1. cubic perovskite CrLaO3: AM05 (remark: not the ground state) cell volume per atom 11.4 Å^3/atom; vs observed: volume 11.86 Å³/atom (diffraction)
2. MoSeTe, 2D sheet, +3% uniaxial strain along the shortest lattice vector, other dimensions fixed: PBE mean NN distance 2.609 Å, out-of-plane distance between the outermost atoms 3.441 Å, shortest Se nearest-neighbour distance 2.556 Å, maximum distance from Se to its first-shell neighbors 2.576 Å
3. NaInI2O6 (space group Pc): r²SCAN (remark: doubtful: the cell's symmetry or starting geometry may have kept it from a lower structure) computed min. direct gap 1.276 eV
4. OTeV (space group Pmn21): r²SCAN mean density of states in a window of roughly ±0.2 eV centred on EF 0.322 states/eV per atom, near-EF spin polarization 73.15 %, maximum local spin moment 1.652 μ_B
5. WMo3S8 (space group Imm2), +2.4% biaxial strain in the (010) plane: GFN1-xTB (tight binding) (remark: doubtful: it relaxed to a cell whose proportions differ from the given one's by over 8%) cell volume per atom 18.3 Å^3/atom
6. Al3InP4 (space group Amm2), +1.5% uniaxial strain along [100]: PBE maximum distance from P to its first-shell neighbors 2.539 Å, ⟨ε⊥⟩ -0.386 %
7. PtS4Sn (space group P3m1): TPSS (remark: doubtful: it includes the strain energy of another functional's geometry) heat of formation -0.36 eV atom⁻¹
8. CsCl-type AlRu: PBE bulk modulus 203 GPa; vs observed: bulk modulus 208 GPa (polycrystal, experimental column of Table 8)